First-principles data

1. Mg₂NiAu₃ (space group R-3m): EAM (force field) incompressibility 112 GPa
2. In₂Ga₄P₃Sb₃ (space group P3m1): PET-OMAD-S (machine-learned potential) cell volume per atom 25.9 A^3/atom
3. Cs₂K₂GaI₅ (space group C2): r²SCAN0 calculated band gap 4.79 eV
4. CSi5 (space group Imm2): r²SCAN DOS within ~0.2 eV of E_F 0.044 states/eV per atom
5. GeSe₂ (space group Pa-3): PBEsol (remark: doubtful) DOS within ~0.4 eV of E_F 0.372 states/eV per atom
6. HfZn₅ (space group Cmmm): r²SCAN density 9.108 g/cc, mean nearest-neighbour (NN) spacing 2.662 Å, unit-cell parameter a 3.990 Å, unit-cell parameter b 11.29 Å, c-axis length 4.092 Å, ⟨d⟩ from the Zn site to its 12 NNs 2.788 Å
7. YPt₂Pd (space group P4/mmm): HSE06 cell volume per atom 17.1 A^3/atom
8. Mg₂ScCu (space group F-43m): AM05+SOC cell volume per atom 18.4 A^3/atom
9. Pb₃O₄ (space group Pbam), biaxial ε_∥ = +0.75%, (100) plane: mBJ calculated band gap 1.71 eV [expt.: Pb3O4 (P42/mbc): band gap = 2.1 eV (n-type)]
10. Ba₂SrMg (space group P4/mmm), in the unit cell of Ba₂SrZn: HSE06 calculated band gap 0.00 eV
11. ScPt₂ (space group I4/mmm): r²SCAN heat of formation -0.98 eV per atom
12. MgTaI₄ (space group R-3m): LDA DOS within ~0.2 eV of E_F 0.394 states/eV per atom
13. Hf2WC3 (space group P-3m1): WC (remark: doubtful: it includes the strain energy of another functional's geometry) heat of formation -0.75 eV per atom
14. NaH2N (space group P-421m): LDA cell volume per atom 8.7 A^3/atom [expt.: NaH2N (Fddd): volume = 11.79 Å³/atom (diffraction)]
15. GaB₃P₂Sb₂ (space group Cmm2): PET-OMAD-S (machine-learned potential) (remark: without LO-TO splitting) highest Γ-point phonon frequency 632 cm^-1
16. Heusler Co₂MnGa (space group Fm-3m), uniaxial strain ε = +1.6% along [110]: HSE06 (remark: doubtful) E_strain 1.794 meV atom⁻¹, uniaxial stress (tension positive) 2.880 GPa